Calculated properties

| Compound | Symmetry | System | Functional | Remark | Result | experiment |
|---|---|---|---|---|---|---|
| AlYInN$_3$ | P2$_1$, monoclinic | - | GGA-PBE | - | V/N 14.7 Å3/atom | - |
| tetragonal perovskite SnSrO$_3$ | - | - | r²SCAN | doubtful | directionally averaged hole effective mass (harmonic mean) 1.799 mₑ | - |
| AlMo$_2$Zr$_3$N$_6$ | P3m1, trigonal | uniaxial strain ∥ [0001]: -3% | GGA-PBEsol | - | V/N 10.6 Å3/atom | - |
| Sn4S7Se | Pm | - | SevenNet-l3i5+D3(BJ) (machine-learned potential) | - | compression modulus 33 GPa | - |
| hcp Ir | P6$_3$/mmc, hexagonal | - | DFT-LDA | - | average DOS within approximately ±0.2 eV of the Fermi level 1.158 states/eV per atom; mean magnitude of the group velocity on the Fermi surface 5.499 10⁵ m/s | - |
| In$_2$TlLiC$_2$ | P$\bar{6}$m2, hexagonal | - | GGA-PBEsol | without LO-TO splitting | ω$_{max}$(Γ) 1384 cm⁻¹ | - |
| YGa$_2$B$_3$As$_6$ | P3m1, trigonal | - | rev-vdW-DF2 | - | volumetric mass density 5.564 g/cc; mean nearest-neighbour distance 2.298 Å; lattice parameter a 3.494 Å; c-axis lattice parameter 20.05 Å; average Y-site bond length (6 nearest neighbors) 2.908 Å | - |
| CuPt-ordered In$_{0.5}$Ga$_{0.5}$As | R3m, rhombohedral | -0.5% equibiaxial strain in (0001) | PET-OMAD-S (machine-learned potential) | - | V/N 25.3 Å3/atom | - |
| rock salt TaC | Fm$\bar{3}$m, cubic | uniaxial strain ∥ [111]: -1% | GGA-PBE | - | average DOS within approximately ±0.2 eV of the Fermi level 0.321 states/eV per atom; mean magnitude of the group velocity on the Fermi surface 9.406 10⁵ m/s; energy relative to the unstrained structure 1.526 meV/atom; σ$_{uniaxial}$ (tensile > 0) -4.179 GPa | - |
| Pt$_3$Ru$_7$ | Amm2, orthorhombic | uniaxial strain ∥ [001]: +1.2% | GGA-PBEsol | - | average DOS within approximately ±0.2 eV of the Fermi level 1.027 states/eV per atom; energy relative to the unstrained structure 2.585 meV/atom; σ$_{uniaxial}$ (tensile > 0) 4.984 GPa | - |
| Ni$_5$PtFe$_2$ | P4/mmm, tetragonal | - | EAM (force field) | - | V/N 11.3 Å3/atom | - |
| LaCe$_2$O$_3$ | P$\bar{3}$m1, trigonal | - | GGA-PBEsol | - | formation energy -2.94 eV/atom | - |
| Al$_2$BiLaO$_6$ | R32, rhombohedral | - | r²SCAN+D3(BJ)-ATM | - | computed E$_g$ 3.24 eV | - |
| Mg2SiO4 | P-3m1 | +2% uniaxial strain along [0001], other dimensions held | rigid-ion Morse (force field) | without LO-TO splitting | ω$_{max}$(Γ) 879 cm⁻¹ | unstrained Mg2SiO4 (Fd-3m): highest zone-centre phonon = 834 cm⁻¹ (Raman) |
| SbTe$_3$ | R3m, rhombohedral | at p = 4 GPa | GGA-PBE | - | average DOS within approximately ±0.2 eV of the Fermi level 0.615 states/eV per atom; mean magnitude of the group velocity on the Fermi surface 8.223 10⁵ m/s | - |
| rhombohedral Sb | R$\bar{3}$m, rhombohedral | +2.25% biaxial (0001) strain at constant perpendicular cell length | GGA-PBEsol | - | lowest optical-branch frequency at the BZ center (negative for an imaginary mode) 83.16 cm⁻¹ | - |